Formula & Symmetry & Case & measured & Theory & Result \\
\hline
barium tetrafluoroborate & P422 & - & - & DFT (r2SCAN) & E$_{form}$ -3.43 eV atom⁻¹ \\
CrMnRb$_{2}$O$_{4}$ & I$\bar{4}$ & - & - & DFT (r2SCAN) & theoretical minimum direct energy gap 1.80 eV \\
RhAl$_{2}$FeO$_{6}$ & P3m1 & - & - & the learned potential PET-OMATPES, at its own relaxed structure and not DFT's & equilibrium volume predicted by a machine-learned interatomic potential 9.99 Å³/atom; MLFF-predicted E$_{form}$ after MLFF relaxation -2.155 eV atom⁻¹; ML-potential decomposition energy (negative if stable, all structures relaxed with the same potential) 103 meV/atom \\
LaNa$_{2}$SbO & P4/mmm & - & - & DFT (PBE) & E$_{form}$ -1.46 eV atom⁻¹ \\
Sc2Ta2Os2Pt & I4/mmm & - & - & DFT (r2SCAN) & V/N 16.8 Å³/atom \\
Mn$_{7}$O$_{12}$As & F$\bar{4}$3m & - & - & DFT (r2SCAN) & largest atomic magnetic moment 4.27 Bohr magnetons; saturation magnetization 1.61 T; unsigned degree of spin polarisation at E$_{F}$ 100 %; min(E$_{non}$-FM) − E$_{FM}$ 12 meV per magnetic atom \\
TaBa$_{2}$O$_{3}$N & Cmcm & - & - & DD-r2SCANH with spin-orbit coupling & DD-r2SCANH minimum direct gap minus fundamental gap 0.00 eV \\
CoCuRb$_{2}$Cl$_{6}$ & P4/mmm & - & - & r2SCAN+U+rVV10 & E$_{form}$ -1.45 eV atom⁻¹ \\
FeF2 & Fm-3m & - & FeF2 (P42/mnm): cohesive energy = 4.29 eV per atom (heats of formation); FeF2 (rutile, P42/mnm): density = 4.28 g/cm³ & DFT (PBE) & volumetric mass density 4.65 g/cc; signed distance to the hull of all other phases (positive above) 172 meV/atom; atomisation energy per atom 4.20 eV atom⁻¹ \\
ScYB$_{8}$ & P4/mbm & - & - & DFT (r2SCAN) & V/N 9.8 Å³/atom \\
Ag$_{2}$TlNa$_{3}$O$_{6}$ & C2/m & - & - & r2SCAN+rVV10 & net spin moment 0.00 μB per atom \\
SiO(SO4) & I212121 & - & - & G0W0 from r2SCAN & minimum direct G0W0 band gap (r2SCAN starting point) 9.88 eV; energy difference between the lowest direct and fundamental quasiparticle gaps (G₀W₀, r²SCAN starting point) 0.08 eV \\
CsK2Sb & Fm-3m & - & - & HSEsol & E$_{form}$ -0.48 eV atom⁻¹ \\
calcium difluoride & Fm$\bar{3}$m & - & cohesive energy = 370.6 kcal/mol & diffusion Monte Carlo on cohesion (with LDA's fixed nodes) & diffusion Monte Carlo cohesive energy 5.43 eV atom⁻¹ \\
dilithium manganese silicate & I$\bar{4}$2m & - & - & r2SCAN+U & net spin moment 0.00 μB per atom \\
Ni$_{3}$NaO$_{6}$ & C2/m & species: O2 & - & r2SCAN+rVV10 & ΔE for O$_{2}$ release 0.86 eV per molecule; first-step weight loss due to O$_{2}$ release 2.7 % \\
half-Heusler MgLiP & F$\bar{4}$3m & - & - & AFQMC on the volume (against r2SCAN) & AFQMC volume correction -0.9 % \\
anhydrous magnesium sulfate & I$\bar{4}$ & - & - & DFT (r2SCAN) & ion-clamped dielectric constant (r²SCAN) 1.94 \\
Ru$_{2}$NdSiC & Cmcm & - & - & DFT (PBE) & shear modulus 79 GPa; Young's modulus of elasticity 206 GPa \\
Mo2Mn4InAl & R-3m & - & - & DFT (r2SCAN) & largest atomic magnetic moment 3.51 Bohr magnetons; saturation magnetization 1.05 T; unsigned degree of spin polarisation at E$_{F}$ 40 %; min(E$_{non}$-FM) − E$_{FM}$ 46 meV per magnetic atom \\
Ni$_{2}$ReTa$_{3}$Si$_{3}$ & Amm2 & - & - & DFT (r2SCAN) & E$_{form}$ -0.57 eV atom⁻¹ \\
MnV$_{2}$Ti & F$\bar{4}$3m & - & - & DFT (PBE) & net spin moment 0.00 μB per atom \\
ZrAgIO$_{6}$ & P312 & - & - & HSE06+D3 & E$_{form}$ -1.23 eV atom⁻¹ \\
RhLi$_{2}$As & P4/nmm & - & - & DFT (r2SCAN) & volumetric mass density 5.93 g/cc; signed distance to the hull of all other phases (positive above) 144 meV/atom; atomisation energy per atom 3.42 eV atom⁻¹; density of states at the Fermi level 0.42 per eV per atom \\
NiCo$_{2}$Ta$_{2}$Si & Ama2 & - & - & DFT (r2SCAN) & volumetric mass density 12.46 g/cc; signed distance to the hull of all other phases (positive above) 28 meV/atom; atomisation energy per atom 6.21 eV atom⁻¹; density of states at the Fermi level 0.76 per eV per atom \\
Sc$_{2}$ZnS$_{4}$ & Fd$\bar{3}$m & start: r²SCAN & band gap = 2.07 eV (powder, diffuse reflectance) & G0W0 from r2SCAN & minimum direct G0W0 band gap (r2SCAN starting point) 2.07 eV; energy difference between the lowest direct and fundamental quasiparticle gaps (G₀W₀, r²SCAN starting point) 0.00 eV \\
CuTlO$_{2}$ & R$\bar{3}$m & - & - & DFT (r2SCAN) & V/N 15.3 Å³/atom \\
K2Fe2F13 & P-1 & - & - & DFT (r2SCAN) & V/N 14.4 Å³/atom \\
LuTlSe$_{2}$ & R$\bar{3}$m & - & - & hybrid DFT (HSE06) & theoretical minimum direct energy gap 2.51 eV \\
Si$_{4}$O$_{9}$H$_{2}$ & P2$_{1}$ & - & - & DD-r2SCANH & theoretical E$_{g}$ 10.56 eV \\
AlGeSbO6 & P42nm & - & - & hybrid DFT (HSE06) & theoretical minimum direct energy gap 3.92 eV \\
FeCa$_{4}$O$_{5}$ & R$\bar{3}$m & - & - & r2SCAN+U+rVV10 & volumetric mass density 3.83 g/cc; signed distance to the hull of all other phases (positive above) 28 meV/atom \\